First-principles data

Task: estimate the SevenNet-l3i5 (machine-learned potential) result for delta-molybdenum mononitride (No. 186).
Answer: V/N 10.3 Å3/atom
Measurements on it find a volume of 10.01 Å³/atom (diffraction).

Q: What does PBE give for Hf1 Mo1 Na2 O6 (No. 146)?
A: The V/N is 12.3 Å3/atom.

Q: What does r2SCAN give for hcp Co (P63/mmc)?
A: The V/N is 10.6 Å3/atom.
Experiment gives Co (P63/mmc) a volume of 11.07 Å³/atom (diffraction).

Task: estimate the PBE+D3(BJ) result for Mo2 S1 Se2 Te1 (No. 156) (-0.75% [0001] uniaxial strain).
Answer: V/N 19.9 Å3/atom

Q: What does MACE-MPA-0 (machine-learned potential) give for Bi1 Cr1 Mo1 Sb3 (No. 6) (-2.4% [100] uniaxial strain)?
A: The V/N is 24.0 Å3/atom.

Q: What does PBE give for Ba2SrZr3O9 (P-3m1)?
A: The V/N is 15.0 Å3/atom.

Q: What does SevenNet-l3i5 (machine-learned potential) give for SiC (R-3m) (+0.8% uniaxial strain along [11-20])?
A: The V/N is 11.4 Å3/atom.
As measured, unstrained SiC (24-layer polytype, R3m) has a volume of 10.37 Å³/atom (diffraction).

Q: What does revPBE give for Ca3 S1 Si1 (No. 156)?
A: The V/N is 30.9 Å3/atom.

Task: estimate the PBE result for Al2 Cs1 Ge2 La1 (No. 25) (+2.4% biaxial strain parallel to (001)).
Answer: V/N 28.9 Å3/atom

Task: estimate the PET-OMat-S (machine-learned potential) result for Al1 Ga1 Se3 (No. 12) (+2% biaxial strain parallel to (001)).
Answer: V/N 23.8 Å3/atom

Q: What does rev-vdW-DF2 give for Bi1 Sb3 Se3 Te3 (No. 160) (-0.75% biaxial strain parallel to (001))?
A: The V/N is 30.1 Å3/atom.

Task: estimate the PBE+D3 result for Cd3 Hg1 S3 Se1 (No. 6) (+3% [001] uniaxial strain).
Answer: V/N 26.4 Å3/atom